formula, symmetry, case, functional, cell volume per atom [Å³/atom], expt.
rhombohedral Ca2LaTaO6, R-3, +1.6% biaxial strain in the (0001) plane, MACE-MPA-0 (machine-learned potential), 15, -
tetragonal RbInTe2, I4/mcm, -, r2SCAN meta-GGA, 37, -
rhombohedral Sn2Ge2STe3, R3m, -1.5% biaxial strain in the (0001) plane, r2SCAN meta-GGA, 28, -
Cd4HgTe5, R3m, -, DFT (PBEsol), 34, -
cubic ZrPt3, -, +0.75% biaxial strain in the (001) plane, MACE-MPA-0 (machine-learned potential), 17, unstrained ZrPt3 (Pm-3m): volume = 15.88 Å³/atom (diffraction)
monoclinic ZrMoSi2, P21/m, -, MS-PBEl, 16, -
TiTa2Mo3, P4/mmm, -, r2SCAN+SOC, 16, -
trigonal Tl2ZrF6, P-3m1, at 5 GPa, r2SCAN meta-GGA, 15, -
Mg3Ir2RuIn3, P-62m, -, HSE06 hybrid DFT, 17, -
tetragonal HfTiPd, P4/nmm, -, DFT (PBEsol), 17, -
monoclinic Ca3WO6, P21/c, -1.2% biaxial strain in the (100) plane, PET-OMat-S (machine-learned potential), 13, unstrained Ca3WO6 (P21/c): volume = 12.91 Å³/atom (diffraction)
cubic Au3Si, Pm-3m, -, DFT (PBEsol), 17, -
fluorite-type AuAl2, -, -, r2SCAN meta-GGA, 18, volume = 18.00 Å³/atom (diffraction)
rhombohedral NaLiAl2O4, R-3m, 2 + 2 superlattice, DFT (PBEsol), 9, -
La2Cu2GeZn, P-6m2, -, PET-OMat-S (machine-learned potential), 22, -
W3Ir, Pm-3n, -, HSE06 hybrid DFT, 15, -